Calculated properties

At the r²SCAN level, Al2NiCo in No. 123 (pressure: 12 GPa) (remark: without LO-TO splitting) shows a top zone-centre optical mode of 433 cm-1.
At the GGA-PBE level, LaSb in No. 225 (at the lattice parameters of ErSb) (remark: without LO-TO splitting) shows a top zone-centre optical mode of 155 cm-1.
Experimentally, SrO (Fm-3m) at ambient pressure has a highest zone-centre phonon of 224.2 cm⁻¹ (TO mode). According to SCAN, rock-salt SrO in Fm-3m (at 20 GPa) (remark: without LO-TO splitting) has a top zone-centre optical mode of 308 cm-1.
According to GGA-PBEsol, NaCrSe2 in R-3m (+4.5% shear strain between [0001] and [1-100]) (remark: without LO-TO splitting) has a top zone-centre optical mode of 267 cm-1.
At the SevenNet-l3i5 (machine-learned potential) level, Mg2SnPF3 in P4/mmm (remark: without LO-TO splitting) shows a top zone-centre optical mode of 493 cm-1.
At the PET-OMat-S (machine-learned potential) level, Sn8CuAu in No. 21 (remark: without LO-TO splitting) shows a top zone-centre optical mode of 151 cm-1.
When GaSb (F-43m) is measured, the highest zone-centre phonon is 225.6 cm⁻¹ (zinc blende, Raman scattering). According to r²SCAN, zinc-blende GaSb in No. 216 (remark: without LO-TO splitting) has a top zone-centre optical mode of 224 cm-1.
According to Stillinger-Weber (force field), an atomically thin sheet of WSSe (remark: without LO-TO splitting) has a top zone-centre optical mode of 461 cm-1.
At the PET-OMat-S (machine-learned potential) level, Ni2FeCo in Pmm2 (remark: without LO-TO splitting) shows a top zone-centre optical mode of 281 cm-1.
According to PBE+D3(BJ), HgCdSTe in No. 156 (remark: without LO-TO splitting) has a top zone-centre optical mode of 254 cm-1.
Experiment gives WSi2 (I4/mmm) a highest zone-centre phonon of 450 cm⁻¹ (film, Raman scattering). According to WC, tetragonal WSi2 ((001) biaxial strain, ε = -3.6%) (remark: doubtful: differences from other cells or methods may come from unequal k-meshes, smearings or other settings; without LO-TO splitting) has a top zone-centre optical mode of 444 cm-1.
At the PBE+D3(BJ) level, MoSeTe in No. 187 (+1.5% [1-100] uniaxial strain) (remark: without LO-TO splitting) shows a top zone-centre optical mode of 335 cm-1.
At the PET-MAD-S 1.6 (machine-learned potential) level, Mo3AgS3 in P63/m (remark: without LO-TO splitting) shows a top zone-centre optical mode of 341 cm-1.
As measured, unstrained CoSi (P213) has a highest zone-centre phonon of 420 cm⁻¹ (single crystal, infrared reflectivity). At the GFN1-xTB (tight binding) level, B20 CoSi in No. 198 (-4.5% biaxial strain parallel to (001), zero out-of-plane strain) (remark: without LO-TO splitting) shows a top zone-centre optical mode of 537 cm-1.
At the MACE-MPA-0 (machine-learned potential) level, ZnPbSe2 in No. 166 (remark: without LO-TO splitting) shows a top zone-centre optical mode of 152 cm-1.
At the PET-OMAD-S (machine-learned potential) level, Ga7N4P3 in No. 160 (remark: without LO-TO splitting) shows a top zone-centre optical mode of 639 cm-1.
At the r²SCAN level, SnPdCe in No. 216 (remark: without LO-TO splitting) shows a top zone-centre optical mode of 142 cm-1.
At the PET-OMat-S (machine-learned potential) level, V4GeSn3 in P2/m (remark: without LO-TO splitting) shows a top zone-centre optical mode of 333 cm-1.
According to GGA-PBE, AuInSb2 in No. 115 (remark: without LO-TO splitting) has a top zone-centre optical mode of 162 cm-1.
According to DFT-LDA, In2PAs in No. 115 ((100) biaxial strain, ε = +2%) (remark: without LO-TO splitting) has a top zone-centre optical mode of 293 cm-1.
At the GGA-PBEsol level, InSc2BN4 in Cm (-1.5% biaxial strain in the (010) plane) (remark: without LO-TO splitting) shows a top zone-centre optical mode of 1066 cm-1.
At the GGA-PBEsol level, WN in No. 194 (remark: without LO-TO splitting) shows a top zone-centre optical mode of 610 cm-1.
According to PET-OMat-S (machine-learned potential), PtInPb in Imma (remark: without LO-TO splitting) has a top zone-centre optical mode of 168 cm-1.
At the GGA-PBE level, a sheet of WMoTe4 (remark: without LO-TO splitting) shows a top zone-centre optical mode of 273 cm-1.